Crystal	Space group	System	Theory	Remark	Cell volume per atom [Å^3/atom]	observed
InGa₃AlSb₅	R3m, No. 160	+2% (0001) biaxial strain	DFT (r2SCAN)	-	31.1	-
CaScAs	P4/nmm	-	WC	-	22.9	-
Ta₃Ti₂CN₄	P3m1, No. 156	-	DFT-LDA	doubtful	10.2	-
Ti3C	Cmcm	-	DFT (r2SCAN)	-	13.3	-
KTlH₂Br₄	I422, No. 97	-	DFT (PBEsol)	-	26.9	-
Ta3Nb2Ag	P4/mmm	-	DFT (r2SCAN)	-	17.9	-
Ca₄Au₂AsP	P2/m, No. 10	-	r2SCAN+D3(BJ)-ATM	-	26.6	-
Hf2PbN	P63/mmc	-	DFT (PBEsol)	-	16.9	-
ScBi3Se4Cl4	Cm	-	HSE06+D3(BJ)	-	27.4	-
InAl₂N₃	P3̄m1, No. 164	at 3 GPa	DFT (r2SCAN)	-	9.6	-
cubic BaNbO₃	-	at 10 GPa	DFT (r2SCAN)	-	13.1	BaNbO3 (Pm-3m) at ambient pressure: volume 13.18 Å³/atom (diffraction)
Ga₅P₂As₂Sb	I4̄m2, No. 119	-	DFT-LDA	-	22.2	-
AgCuCdGeS4	I-4	-	PET-MAD-S 1.6 (machine-learned potential)	-	21.3	-
CsInS₂	I4/mcm, No. 140	-	AM05	-	30.6	-
Ge₂TiCl₈	C2/m, No. 12	-	rVV10	-	26.3	-
Si₆SnC₂Ge₃	Fmm2, No. 42	-	GFN1-xTB (tight binding)	-	19.6	-
InAl3N2As2	P3m1	-0.5% biaxial strain in the (11-20) plane	DFT (PBEsol)	-	17.4	-
SiGeO₄	P1, No. 1	-	DFT (r2SCAN)	-	13.0	-
SrSbPO₆	P312, No. 149	-	AM05	-	12.8	-
Y₂ZnIn	P4/mmm, No. 123	uniaxial strain ε = +1.2% along [001]	MACE-MPA-0 (machine-learned potential)	-	24.9	-
InGaV₂O₈	C2/m, No. 12	-	PET-OMAD-S (machine-learned potential)	-	12.5	-
Ag₂HgSnS₃Te	Cm, No. 8	-	PET-MAD-S 1.6 (machine-learned potential)	-	26.5	-
Rh7Ga	Fm-3m	-	DFT (PBEsol)	-	13.5	-
NaSrInF₆	P312, No. 149	at 10 GPa	DFT (PBEsol)	-	13.6	-
D022 TaAl₃	I4/mmm, No. 139	-1% (100) biaxial strain	EAM (force field)	-	16.9	unstrained TaAl3 (I4/mmm): volume 15.75 Å³/atom (293 K, diffraction)
Sc3Pd2Ni	P4/mmm	-	DFT (PBEsol)	-	16.7	-
SrLaAu₂P₂	P3̄m1, No. 164	-	DFT (r2SCAN)	-	22.9	-
Ag₄SSe	P4mm, No. 99	-	MACE-MPA-0 (machine-learned potential)	-	25.3	-
BiAlO3	P4mm	at 5 GPa	DFT (r2SCAN)	-	10.7	-
AgBi₂PO₆	P2/m, No. 10	-	DFT (PBEsol)	-	14.0	-
AgS₂	Pa3̄, No. 205	-	PET-OMAD-S (machine-learned potential)	-	18.9	-
AgBSe₂	Cc, No. 9	-	hybrid DFT (HSE06)	-	24.5	-